DFT results

ordered Ga₀.₅Al₀.₅S in I4/mcm; PBEsol; formation enthalpy -0.7 eV/atom
AlTiHf in P6₃/mmc; MACE-MPA-0 (machine-learned potential) (remark: without LO-TO splitting); highest-frequency Γ mode without LO–TO splitting 323 1/cm
ordered LaPdAl₀.₅In₀.₅Ga₂ in Pmm2; HSE06; DOS near E_F (about ±0.2 eV) 0.355 states/eV per atom; modulus of rigidity (Hill average) 40.91 GPa; Hill-averaged Young's modulus 105.8 GPa; ν (Hill average) 0.294; polycrystalline longitudinal sound velocity 4.396 km/s; transverse wave speed c_T in a polycrystalline solid 2.376 km/s
TaNb3Co4P4 in Pm; PBEsol; V/N 12 Å³ per atom
CuLa₂N₃ in Immm; PBEsol; bulk modulus B_0 145 GPa
SnWSr₄O₈ in P4/mmm, +1.5% uniaxial strain along [100]; MACE-MPA-0 (machine-learned potential); E(ε) − E(0) 1.728 meV/atom; uniaxial stress (+ tensile, − compressive) 2.399 GPa
Ir₃PuB₂ in P6/mmm, +2.4% biaxial strain in the (0001) plane; MACE-MPA-0 (machine-learned potential); minimum optical phonon frequency ω_min at the Γ point (imaginary modes negative) 63.89 1/cm
CuAs₂O₆ in P1̄, on the lattice of CuV2O6; PBEsol; maximum atom-resolved spin moment 0.603 Bohr magnetons
GeSiO4 in P-421m, -1.6% biaxial strain in the (100) plane; PBEsol+D3(BJ); calculated E_gap 3.3 eV
SnIn₂C in P6₃/mmc; PBEsol; formation enthalpy 0.6 eV/atom
Be₂BO₃H in R3̄c, +3% biaxial strain in the (0001) plane, other dimensions held; HSE06; calculated E_gap 7.5 eV
KTaO3 in Pm-3m, -2% biaxial strain in the (110) plane; MACE-MPA-0 (machine-learned potential); V/N 13 Å³ per atom; vs lab value: unstrained KTaO3 (Pm-3m): volume 12.69 Å³/atom (298 K, diffraction)
Al3B2P5 in I-4m2; r²SCAN; V/N 17 Å³ per atom
Cd₃BeMg₂Te₆ in P3m1; PET-MAD-S 1.6 (machine-learned potential); modulus of rigidity (Hill average) 13.44 GPa; Hill-averaged Young's modulus 36.13 GPa; C11 58.03 GPa; C12 28.43 GPa; C13 25.65 GPa; C33 73.69 GPa
Au8In in I4/mmm, -2.25% uniaxial strain along [110], other dimensions held; optPBE-vdW (remark: doubtful); DOS near E_F (about ±0.2 eV) 0.319 states/eV per atom
Cu₇Ni₂ in Immm; PBEsol; V/N 11 Å³ per atom